LDA predicts that IrPd3 [P-6m2] (at p = 6 GPa) has an average volume per atom of 13.8 Å^3/atom.
r2SCAN gives SiTaZr [Ima2] a DOS near E_F (about ±0.2 eV) of 0.512 states/eV per atom.
PBEsol gives BaHf2O6Sr [P4/mmm] (biaxially strained by +3% in the (001) plane) (remark: doubtful) a strain energy of 28.31 meV atom⁻¹.
PBEsol gives MnNiZn2Te4 [Pmm2] (+2% biaxial strain in the (001) plane, other dimensions held) (remark: doubtful) a calculated band gap of 0.00 eV.
LDA gives CuF2Na [P4/mmm] a bulk modulus of 89 GPa.
Vashishta (force field) gives InP (biaxially strained by +1.2% in the (001) plane) a strain energy of 2.110 meV atom⁻¹ and a half-trace of the in-plane stress tensor (compression negative) of 1.102 GPa.
PBE predicts that a two-dimensional crystal of NbSe2 (biaxial in-plane strain ε = -1.5%) has a DOS near E_F (about ±0.2 eV) of 0.889 states/eV per atom, a strain energy of 6.333 meV atom⁻¹ and a mean in-plane stress (σ_xx + σ_yy)/2 (negative in compression) of -1.890 N/m.
PBEsol predicts that CuPb2Zr [P4/nmm] has a unit-cell edge length a of 4.313 Å, a unit-cell edge length c of 9.095 Å, a crystallographic density D_x of 11.17 g/cm^3 and a mean nearest-neighbor separation of 2.865 Å.
PBE gives NTi an average volume per atom of 9.7 Å^3/atom. Experiment gives it a volume of 9.49 Å³/atom (diffraction).
LDA predicts that N3Ti2Zr [I4/mmm] has a DOS near E_F (about ±0.2 eV) of 0.369 states/eV per atom.
r2SCAN predicts that Pb2MoO5 [C2/m] (+1% uniaxial strain along [010]) has a hole eff. mass (directional harmonic avg.) of 2.152 m0, a strain energy of 0.243 meV atom⁻¹ and a tension-positive uniaxial stress of 0.613 GPa.
r2SCAN gives Hf2NbO8V [I-4] a formation enthalpy of -3.26 eV atom⁻¹.
r2SCAN predicts that InLa4Pb4Sn [P4/m] has a formation enthalpy of -0.70 eV atom⁻¹.
PET-OMAD-S (machine-learned potential) gives Sb2Sc2SeTe5 [Cm] an average volume per atom of 29.6 Å^3/atom.
PBEsol predicts that Al3LaO12Sr3Ta [Amm2] (uniaxial strain ε = +0.8% along [100]) has a unit-cell edge length a of 3.910 Å, a cell length b of 10.81 Å, a unit-cell edge length c of 10.84 Å, a crystallographic density D_x of 6.201 g/cm^3, a mean nearest-neighbor separation of 2.042 Å and a shortest O nearest-neighbour distance of 1.875 Å.
LDA predicts that MoN2Zr [P-3m1] has a crystallographic density D_x of 8.466 g/cm^3, a mean nearest-neighbor separation of 2.186 Å, a unit-cell edge length a of 2.910 Å and a unit-cell edge length c of 5.757 Å.
PBE predicts that AlInSb2 [P-4m2] (uniaxial strain ε = -1% along [100]) has an average electron effective mass of 0.03 m0.
PBE gives In4NSb3 [P-43m] an average volume per atom of 30.2 Å^3/atom.
PBE predicts that CoAg2Cu [P-6m2] (-0.5% biaxial strain in the (0001) plane) has a DOS near E_F (about ±0.2 eV) of 0.689 states/eV per atom, an average electron speed at the Fermi level of 4.574 10⁵ m/s, a spin polarization around the Fermi energy of -53.66 %, a maximum local spin moment of 1.811 μ_B, a strain energy of 0.760 meV atom⁻¹ and a half-trace of the in-plane stress tensor (compression negative) of -1.220 GPa.
PBE+U predicts that CCrLiO4 [Pnma] has a net magnetic moment μ of 0.43 μ_B/atom.
PET-OMAD-S (machine-learned potential) gives AlIn5P6 [P-4m2] a lowest zone-centre optic mode frequency (negative when imaginary) of 48.07 cm^-1.
PBE predicts that B6Ni21Pb2 [Fm-3m] has a unit-cell edge length a of 10.64 Å.
PBEsol predicts that a two-dimensional crystal of MoSe6Te2W3 (uniaxial strain of +1% in the sheet plane, transverse to the shortest primitive vector) has a unit-cell edge length a of 6.699 Å, a cell length b of 11.51 Å, a mean nearest-neighbor separation of 2.552 Å, a thickness d from the bottommost to the topmost atom of 3.555 Å, a shortest W nearest-neighbour distance of 2.519 Å and a distance from W to its farthest first-shell neighbor of 2.718 Å.
MACE-MPA-0 (machine-learned potential) predicts that InN3Sc2 [P4/mmm] (uniaxial strain ε = +3% along [001]) (remark: without LO-TO splitting) has an ω_max(Γ) of 531 cm^-1.